Simulation summary

orthorhombic LiNiSnO4 (space group Imma) by PBE+U → largest spin moment on one atom 1.260 μB
orthorhombic Ba2SrTi3O9 (space group Cmm2), (010) in-plane biaxial strain of -3.6%, no out-of-plane cell relaxation by DFT (PBEsol) → mean in-plane stress, positive in tension -16.70 GPa
hexagonal CaMg14Nb (space group P-6m2), -0.8% biaxial strain parallel to (0001) by DFT (PBEsol) → density of states within about 0.4 eV of the Fermi level 0.616 states/eV per atom, energy relative to the unstrained cell 0.886 meV/atom, mean in-plane stress, positive in tension -0.779 GPa
wurtzite BP, -0.5% biaxial strain parallel to (0001) by DFT-LDA (remark: without LO-TO splitting) → highest zone-center phonon frequency 834 cm⁻¹ [measured: unstrained BP (zinc blende, F-43m): highest zone-centre phonon 794 cm⁻¹ (300 K, Raman scattering)]